Simulation summary

HSE06@PBE run on Na2ClF in P4/mmm finished: theoretical bandgap = 7.09 eV
GW (G0W0@PBE) run on InAlP2 in P3m1, +1.6% biaxial strain in the (0001) plane, other dimensions held finished: theoretical bandgap = 2.19 eV; vs measured: Al0.5In0.5P (alloy, F-43m): smallest direct gap = 2.69 eV (film, 5 K)
DFT-LDA run on BIn3N4 in P-43m finished: theoretical bandgap = 0.00 eV
r²SCAN run on half-Heusler NiSbSc finished: theoretical bandgap = 0.36 eV; vs measured: band gap = 0.38 eV (Arrhenius fit of resistivity)
GGA-PBEsol run on Mo5Pt2W in P-4m2 finished: theoretical bandgap = 0.00 eV
GGA-PBE run on Al3InP4 in P-43m finished: theoretical bandgap = 1.85 eV
DFT-LDA run on rock-salt SrO in Fm-3m finished: theoretical bandgap = 3.15 eV; vs measured: band gap = 5.8 eV
GGA-PBEsol run on GaIn3P4 in P-43m finished: theoretical bandgap = 0.77 eV; vs measured: In0.75Ga0.25P (P63mc): band gap = 1.6 eV (nanostructure, 10 K, photoluminescence assigned to band-to-band emission)
HSE06@PBE run on BeS2SeZn2 in P3m1, biaxially strained by +3% in the (0001) plane finished: theoretical bandgap = 3.07 eV
DFT-LDA run on ilmenite CdSnO3 in R-3 finished: theoretical bandgap = 1.19 eV; vs measured: band gap = 3.07 eV (ilmenite)
GGA-PBE run on hexagonal diamond Si in P63/mmc finished: theoretical bandgap = 0.41 eV; vs measured: band gap = 1.2 eV (4-layer polytype, optical transmission)
HSE06@PBE run on MgSe2Zn in P3m1 finished: theoretical bandgap = 2.64 eV
HSE run on cubic BaF2 finished: theoretical bandgap = 8.84 eV; vs measured: band gap = 10.6 eV
HSE06@PBE run on Ba4OS3 in Pm-3m finished: theoretical bandgap = 2.85 eV
HSE06@PBE run on Na3OI in Pm-3m finished: theoretical bandgap = 3.66 eV
DFT-LDA run on rock-salt OZn, external pressure of 12 GPa finished: theoretical bandgap = 1.38 eV; vs measured: OZn (phase not stated) at ambient pressure: band gap = 3.35 eV (bulk, listed as optical band gap)
GLLB-SC run on alpha-quartz O2Si, biaxially strained by -0.5% in the (0001) plane finished: theoretical bandgap = 9.81 eV; vs measured: unstrained O2Si (quartz, P3121): band gap = 9.0 eV (approximate)
HSE06@PBE run on Al2AsP in P-4m2 finished: theoretical bandgap = 2.13 eV
GW (G0W0@PBEsol) run on wurtzite AlN in P6_3mc, external pressure of 1.5 GPa finished: theoretical bandgap = 5.84 eV; vs measured: AlN (wurtzite, P63mc) at ambient pressure: band gap = 6.2 eV (298 K)
HSE06@PBE run on GaAl3As4 in P3m1 finished: theoretical bandgap = 1.86 eV; vs measured: Ga0.25Al0.75As (alloy, F-43m): band gap = 2.0 eV (300 K, indirect, Schottky barrier photoresponse)
PBE0@PBE run on NaNbS2 in P63/mmc finished: theoretical bandgap = 1.64 eV
GW (G0W0@PBE) run on AsGa3P2 in I-4m2 finished: theoretical bandgap = 1.96 eV
GW (G0W0@PBE) run on brucite MgH2O2 in P-3m1, +1% uniaxial strain along [11-20], other dimensions held finished: theoretical bandgap = 7.38 eV
HSE06@PBE run on Li2ZrN2 in P-3m1, +1% uniaxial strain along [11-20] finished: theoretical bandgap = 2.93 eV